DFT results

## CdBe4Te5 (I-4m2, tetragonal), uniaxial strain ε = +0.8% along [001]
r2SCAN meta-GGA results
remark: without LO-TO splitting
highest optical phonon frequency at Γ: 511 cm^-1

## SeOF2 (P21/m), at 4 GPa
PET-OMat-S+D3(BJ) (machine-learned potential) results
remark: without LO-TO splitting
highest optical phonon frequency at Γ: 990 cm^-1

## TiBaLi2O4 (I-42m, tetragonal), uniaxial strain ε = +0.75% along [001]
r2SCAN meta-GGA results
remark: without LO-TO splitting
highest optical phonon frequency at Γ: 726 cm^-1

## MgLiH3 (R3c, rhombohedral)
r2SCAN meta-GGA results
remark: without LO-TO splitting
highest optical phonon frequency at Γ: 1430 cm^-1

## LuO2 (C2/m, monoclinic)
r2SCAN meta-GGA results
remark: without LO-TO splitting
highest optical phonon frequency at Γ: 914 cm^-1

## SrRuNi (Imma)
HSE06 hybrid DFT results
remark: without LO-TO splitting
highest optical phonon frequency at Γ: 219 cm^-1

## Nb3VGa2C2 (P3m1)
DFT (PBEsol) results
remark: without LO-TO splitting
highest optical phonon frequency at Γ: 668 cm^-1

## Sr2CuO2F2 (I4/mmm)
DFT (PBEsol) results
remark: without LO-TO splitting
highest optical phonon frequency at Γ: 475 cm^-1

## In5NP4 (R3m, rhombohedral), uniaxial strain ε = +1.5% along [0001]
DFT (PBEsol) results
remark: without LO-TO splitting
highest optical phonon frequency at Γ: 484 cm^-1

## zinc-blende gallium antimonide, under 3 GPa
r2SCAN meta-GGA results
remark: without LO-TO splitting
highest optical phonon frequency at Γ: 239 cm^-1
measured: GaSb (F-43m): highest zone-centre phonon = 226 cm⁻¹ (by Raman scattering, on a bulk sample)

## Bi3AsSe3Te3 (R3m, rhombohedral)
r²SCAN+D3(BJ) results
remark: without LO-TO splitting
highest optical phonon frequency at Γ: 193 cm^-1

## AlTlPAs (Cm, monoclinic)
PET-OMat-S (machine-learned potential) results
remark: without LO-TO splitting
highest optical phonon frequency at Γ: 397 cm^-1

## Mg2SO (Cmmm, orthorhombic), +5.4% shear deformation between [010] and [100]
r2SCAN meta-GGA results
remark: without LO-TO splitting
highest optical phonon frequency at Γ: 548 cm^-1

## Ni3C (R-3c), +2% biaxial strain in the (10-10) plane, other dimensions held
PET-OMAD-S (machine-learned potential) results
remark: without LO-TO splitting
highest optical phonon frequency at Γ: 686 cm^-1

## Mg2SrH6 (P-31m, trigonal)
r2SCAN meta-GGA results
remark: without LO-TO splitting
highest optical phonon frequency at Γ: 1348 cm^-1

## ordered ZnS0.5Se0.5 (P-4m2, tetragonal)
PET-MAD-S 1.6 (machine-learned potential) results
remark: without LO-TO splitting
highest optical phonon frequency at Γ: 314 cm^-1